First-principles data

Q: What does WC give for CaMnC2O6 in R-3?
A: The largest spin moment on one atom is 4.534 μB.

Task: estimate the AM05 result for LaScFe2O6 in R3 (remark: doubtful: the moment doesn't fit the electron count, so bands are partly filled on this k-mesh).
Answer: largest spin moment on one atom 3.501 μB

Q: What does LDA+U give for rhombohedral NdOF?
A: The largest spin moment on one atom is 2.851 μB.

Q: What does r²SCAN+rVV10 give for Mn2GeBr6 in C2/m?
A: The largest spin moment on one atom is 4.607 μB.

Task: estimate the HISS result for 3C-BaOsO3.
Answer: largest spin moment on one atom 1.206 μB

Task: estimate the r2SCAN meta-GGA result for ScVCr2O6 in R3.
Answer: largest spin moment on one atom 2.531 μB

Q: What does r2SCAN meta-GGA give for a neutral F monovacancy (V_F) (site 4 of 4) in Ge2OF4 in Cc (28-atom supercell) (remark: doubtful: the result may have an error that comes from the set-up or the analysis)?
A: The largest spin moment on one atom is 0.065 μB.

Task: estimate the r²SCAN+D3(BJ) result for Ti substituting for La in rhombohedral LaAlO3 in R-3c (1 in 8) (remark: doubtful: the run may have ended in a false, metastable or unconverged electronic or spin state).
Answer: largest spin moment on one atom 0.822 μB

Q: What does HSE06 hybrid DFT give for Mo4AlS8 in I-4m2?
A: The largest spin moment on one atom is 0.202 μB.

Q: What does r2SCAN meta-GGA give for a (100) slab of MnNiCu2 in I-4m2 (5.4 Å thick)?
A: The largest spin moment on one atom is 4.223 μB.

Task: estimate the HSE12s result for a (110) slab of K3CrH6 in Fm-3m (11.9 Å thick).
Answer: largest spin moment on one atom 2.467 μB

Experimentally, LaCrO3 (Pnma) has an ordered moment of 2.8 μB (powder, for Cr, neutron diffraction).
Task: estimate the r2SCAN meta-GGA result for rhombohedral LaCrO3.
Answer: largest spin moment on one atom 2.743 μB

Task: estimate the PBEsol+SOC result for U2SiGeO8 in I-4.
Answer: largest spin moment on one atom 1.638 μB, largest orbital moment on one atom, in size 2.279 μB and energy of mixing from UGeO4 and USiO4 in the I41/a structure 5.712 meV/atom

Q: What does HISS give for a (100) slab of Cu2MnSiS4 in I-42m (5.3 Å thick)?
A: The largest spin moment on one atom is 4.282 μB.

Q: What does r²SCAN+rVV10 give for a (110) slab of Ga2V2O7 in C2/m (4.9 Å thick)?
A: The largest spin moment on one atom is 0.824 μB.

Task: estimate the HISS result for a (11-20) film of Gd2O3 (about 7 Å thick).
Answer: largest spin moment on one atom 6.904 μB

Q: What does HISS give for a (10-10) slab of hexagonal CsVCl3 in P63/mmc (12.4 Å thick) (remark: not the ground state)?
A: The largest spin moment on one atom is 2.658 μB.

Task: estimate the r2SCAN meta-GGA result for a sheet of MgMn2Cl6 in C2/m (1 layer) (remark: not the ground state).
Answer: largest spin moment on one atom 4.569 μB

Q: What does r2SCAN meta-GGA give for Mo at the Nb position (Mo_Nb) in pyrochlore Ca2Nb2O7 (substituted fraction x = 1/8) (remark: doubtful)?
A: The largest spin moment on one atom is 0.579 μB.

Q: What does DFT-LDA give for NiIn2GeO6 in R3?
A: The largest spin moment on one atom is 1.520 μB.

Q: What does r2SCAN meta-GGA give for Sr2RuAgO6 in R3?
A: The largest spin moment on one atom is 1.194 μB.

As measured, KMnCl3 (β, Pnma) has an ordered moment of 3.78 μB (for Mn, spiral magnetic structure).
Task: estimate the BLYP result for KMnCl3 in P4/mbm (remark: not the ground state).
Answer: largest spin moment on one atom 4.624 μB

Q: What does HSE06 hybrid DFT give for a (010) slab of double perovskite MgLa2RhO6 (8.4 Å thick)?
A: The largest spin moment on one atom is 0.609 μB.

Task: estimate the HSE06 hybrid DFT result for Cr2Ga2Se5S in Cm.
Answer: largest spin moment on one atom 3.152 μB